DFT results

[GGA-PBEsol] GaPtCoMn (No. 216): E_f = -0.34 eV per atom
[MACE-MPA-0 (machine-learned potential)] PdSe2 (Pa-3): atomic volume = 20.4 Å3/atom [lab value: PdSe2 (Pbca): volume = 21.20 Å³/atom (diffraction)]
[optB88-vdW] ordered Mg0.5Zn0.5Se (No. 33) (remark: doubtful: it includes the strain energy of another functional's geometry): E_f = -1.03 eV per atom
[BLYP] CoNi4 (C2/m): total magnetic moment per atom = 0.84 μ_B/atom
[N12] Mo3NbTa2 (No. 123): electronic DOS in a window of about ±0.4 eV centered on the Fermi energy = 0.764 states/eV per atom
[rev-vdW-DF2] AgCu3Br2Cl6 (No. 8): total magnetic moment per atom = 0.20 μ_B/atom
[r²SCAN] VCoO4 (No. 12), Hf substitutional on vanadium (Hf_V), 1/6 substitution: substitution energy E_sub = -1.07 eV
[r²SCAN] rock-salt HfN (Fm-3m), Ag substituting for Hf, 1 in 27 (remark: doubtful): substitution energy E_sub = 4.38 eV
[r²SCAN] InSrP(100) surface (No. 62), 7.4 Å thin film: E_surf = 0.82 J m⁻²
[PBEsol+DMFT] MnPt6Ni5 (P2/m), (001) surface, 6.5 Å film: highest long-lived on-site d-electron moment in the paramagnetic (PM) phase = 3.889 Bohr magnetons, maximum equal-time d-shell moment = 4.003 Bohr magnetons
[r2SCAN+SOC] PtAgF6 (P-31c): electronic DOS in a window of about ±0.4 eV centered on the Fermi energy = 0.699 states/eV per atom
[DFT-LDA] Y4CuZn2Ga (R-3m), (11-20) surface, 12.4 Å film: electronic DOS in a window of about ±0.2 eV centered on the Fermi energy = 0.951 states/eV per atom
[GGA-PBEsol] PdBaS2(110) surface (No. 63), 5.7 Å thin film: CBM depth below vacuum = 2.88 eV
[HSE] ordered AgTe0.5S1.5 (No. 9): theoretical band-gap energy = 2.46 eV
[HSE] Pb2CdSe2Te (Immm), neutral Se-on-Cd antisite, 30-atom cell: theoretical largest gap near E_F = 0.379 eV, theoretical energy separation between the highest filled and lowest empty states = 0.379 eV
[DFT-LDA] copper germanium sulphide (Cu2GeS3) (No. 44), P substitutional on S (P_S) (next to 3 Cu and 1 Ge), 1/15 substitution: electronic DOS in a window of about ±0.4 eV centered on the Fermi energy = 0.212 states/eV per atom
[r²SCAN] SrBa3N2FBr (No. 6) (remark: doubtful): m_e* = 0.83 m_0
[r²SCAN] PdCo2Ta4Se12, neutral Co-on-Se antisite (site 3 of 6) in a sheet, 38-atom cell: CBM depth below vacuum = 5.21 eV
[HSE] Au4CuGa2 (Pbam): electronic DOS in a window of about ±0.4 eV centered on the Fermi energy = 0.249 states/eV per atom
[HSE12s] Fe2ScBa3O9 (No. 164), neutral Ba vacancy defect (v_Ba) (site 1 of 2), simulation box of 30 atoms: cell spin magnetic moment = 18 Bohr magnetons, maximum atom-resolved spin moment = 3.857 Bohr magnetons
[MACE-MPA-0 (machine-learned potential)] InPd12Sc3 (No. 123): E_f = -0.75 eV per atom
[HSE] ordered In0.75Al0.25As (No. 166), Sn substitutional on In (Sn_In) (site 2 of 2), 1/12 substitution (remark: doubtful: it includes the strain energy of another functional's geometry): substitution energy E_sub = -0.01 eV
[r2SCAN+SOC] SnGaAg2Ba (No. 129): atomic volume = 25.1 Å3/atom
[r²SCAN] silicon monotelluride (SiTe) (No. 164), atomically thin sheet, 1 monolayer: theoretical band-gap energy = 0.00 eV [lab value: bulk SiTe (amorphous): optical gap = 1.24 eV (mobility edge to mobility edge transition, pump-probe reflectivity)]
[GGA-PBEsol] MoV2Ge6 (No. 21): a-axis lattice constant = 4.777 Å, b = 8.275 Å, c lattice constant = 6.577 Å, calculated density = 8.093 g cm⁻³, average nearest-neighbor distance = 2.576 Å, closest atom–atom distance = 2.562 Å
[GGA-PBEsol] HfTa2Nb2, (0001) film, about 10 Å thick (on the ordered crystal's own axes), with Ti for the outermost Ta: total magnetic moment per atom = 0.18 μ_B/atom
[r2SCAN+D3(BJ)] Zr4C2NO (R-3m), neutral H interstitial, 32-atom cell, from the pure elements: formation enthalpy = 0.55 eV
[r2SCAN+SOC] ordered In0.6Al0.4As0.8Sb0.2 (No. 44): theoretical min. direct gap = 0.542 eV
[r2SCAN+rVV10] Cr2WTiN2 (No. 99): electronic DOS in a window of about ±0.4 eV centered on the Fermi energy = 0.395 states/eV per atom
[r2SCAN+rVV10] CrLiCs2I6 (No. 164), neutral interstitial O atom (O_i), simulation box of 30 atoms: cell spin magnetic moment = 11 Bohr magnetons, maximum atom-resolved spin moment = 3.226 Bohr magnetons
[PBEsol+DMFT] Ti8N3O2 (C2/m): highest long-lived on-site d-electron moment in the paramagnetic (PM) phase = 0.147 Bohr magnetons, maximum equal-time d-shell moment = 1.568 Bohr magnetons, quasi-particle mass in units of the bare band mass = 1.218
[SevenNet-0 (machine-learned potential)] Ga3Ni2Co (No. 123): atomic volume = 12.2 Å3/atom